First-principles data

MgZn4O5 [R-3m] by rigid-ion Morse (force field) (remark: without LO-TO splitting) -> highest zone-center phonon frequency 720 cm⁻¹
ordered Si0.5Ge0.25Sn0.25 [P-4m2], +1% biaxial strain in (110), no Poisson relaxation by GFN1-xTB (tight binding) (remark: without LO-TO splitting) -> highest zone-center phonon frequency 344 cm⁻¹
Sr2NaSiI [P4mm], under uniaxial strain of +1% in the [001] direction by PET-OMat-S (machine-learned potential) (remark: without LO-TO splitting) -> highest zone-center phonon frequency 239 cm⁻¹
NiCoSi4 [P4/mmm], under uniaxial strain of -2% in the [001] direction by DFT-PBE (remark: without LO-TO splitting) -> highest zone-center phonon frequency 432 cm⁻¹
NaNO2 [Imm2] by DFT-PBEsol (remark: without LO-TO splitting) -> highest zone-center phonon frequency 1343 cm⁻¹ [experiment: highest zone-centre phonon = 1327 cm⁻¹ (powder, Raman)]
L10 PtPd [P4/mmm] by DFT-PBEsol (remark: without LO-TO splitting) -> highest zone-center phonon frequency 215 cm⁻¹
TiHfSnBaO6 [F-43m] by DFT-r2SCAN (remark: without LO-TO splitting) -> highest zone-center phonon frequency 816 cm⁻¹
Zr2MgPbO6 [P4/mmm] by MACE-MPA-0 (machine-learned potential) (remark: without LO-TO splitting) -> highest zone-center phonon frequency 812 cm⁻¹
CrN [P-6m2] by SevenNet-l3i5 (machine-learned potential) (remark: without LO-TO splitting) -> highest zone-center phonon frequency 374 cm⁻¹ [experiment: CrN (Fm-3m): highest zone-centre phonon = 403 cm⁻¹ (film, 300 K, far-infrared ellipsometry)]
PbGeP2 [R3m] by MACE-MPA-0+D3(BJ) (machine-learned potential) (remark: without LO-TO splitting) -> highest zone-center phonon frequency 386 cm⁻¹
ZrBaS3 [P63/mmc] by PET-MAD-S 1.6 (machine-learned potential) (remark: without LO-TO splitting) -> highest zone-center phonon frequency 374 cm⁻¹
PdLi2 [P6/mmm] by DFT-PBEsol (remark: without LO-TO splitting) -> highest zone-center phonon frequency 482 cm⁻¹
Si2N2O [Cmc21], under uniaxial strain of -1% in the [001] direction by DFT-PBE (remark: without LO-TO splitting) -> highest zone-center phonon frequency 1041 cm⁻¹
GaAlP2 [P3m1], -1% uniaxial strain along [11-20] by DFT-r2SCAN (remark: without LO-TO splitting) -> highest zone-center phonon frequency 444 cm⁻¹
AlZnLa6C2 [P4/mmm] by SevenNet-l3i5 (machine-learned potential) (remark: without LO-TO splitting) -> highest zone-center phonon frequency 347 cm⁻¹
K2Te [Fm-3m] by DFT-PBE (remark: without LO-TO splitting) -> highest zone-center phonon frequency 106 cm⁻¹
CrTiCa2O6 [P4/mmm] by PET-OMat-S (machine-learned potential) (remark: without LO-TO splitting) -> highest zone-center phonon frequency 779 cm⁻¹
zinc-blende InP [F-43m] by DFT (LDA) (remark: without LO-TO splitting) -> highest zone-center phonon frequency 307 cm⁻¹ [experiment: highest zone-centre phonon = 304 cm⁻¹ (at room temperature, by Raman scattering, on a single crystal)]
ordered In0.5Ga0.5S, sheet by PET-OMat-S (machine-learned potential) (remark: without LO-TO splitting) -> highest zone-center phonon frequency 306 cm⁻¹
CuPt [P4/mmm], P = 9 GPa by DFT-PBE (remark: without LO-TO splitting) -> highest zone-center phonon frequency 249 cm⁻¹
ZnSc2O4 [Fd-3m] by MACE-MPA-0 (machine-learned potential) (remark: without LO-TO splitting) -> highest zone-center phonon frequency 603 cm⁻¹
rutile SnO2 [P42/mnm], +2.4% biaxial strain in the (110) plane, other dimensions held by DFT-PBEsol (remark: without LO-TO splitting) -> highest zone-center phonon frequency 684 cm⁻¹ [experiment: unstrained SnO2 (rutile (cassiterite), P42/mnm): highest zone-centre phonon = 773 cm⁻¹ (Raman)]
ordered RuGe0.5Si0.5 [Fm-3m] by DFT-r2SCAN (remark: without LO-TO splitting) -> highest zone-center phonon frequency 271 cm⁻¹
AgAl [R-3m] by DFT-PBE (remark: without LO-TO splitting) -> highest zone-center phonon frequency 243 cm⁻¹
NiPt2Ru [P4/mmm], under uniaxial strain of -3.6% in the [110] direction by PET-OMAD-S (machine-learned potential) (remark: without LO-TO splitting) -> highest zone-center phonon frequency 240 cm⁻¹
CsLiGe2 [Imm2] by PET-MAD-S 1.6 (machine-learned potential) (remark: doubtful: it relaxed to a cell whose proportions differ from the given one's by over 8%; without LO-TO splitting) -> highest zone-center phonon frequency 375 cm⁻¹
SiO2 [Fd-3m], -1.2% uniaxial strain along [111] by Vashishta (force field) (remark: without LO-TO splitting) -> highest zone-center phonon frequency 575 cm⁻¹ [experiment: unstrained SiO2 (rutile (stishovite), P42/mnm): highest zone-centre phonon = 967 cm⁻¹ (Raman scattering)]
ordered CdTe0.25Se0.75 [P-43m], with the lattice vectors of Hg4TeSe3 by PBEsol+D3 (remark: without LO-TO splitting) -> highest zone-center phonon frequency 191 cm⁻¹
In5AlSb6 [Cm] by PET-OMat-S (machine-learned potential) (remark: without LO-TO splitting) -> highest zone-center phonon frequency 277 cm⁻¹
Pb3SnTi2O9 [P4mm] by SevenNet-l3i5 (machine-learned potential) (remark: without LO-TO splitting) -> highest zone-center phonon frequency 884 cm⁻¹
InSc2B3N6 [Amm2] by PET-MAD-S 1.6 (machine-learned potential) (remark: without LO-TO splitting) -> highest zone-center phonon frequency 1404 cm⁻¹
NiCsP3O9 [R3] by MACE-MPA-0 (machine-learned potential) (remark: without LO-TO splitting) -> highest zone-center phonon frequency 1190 cm⁻¹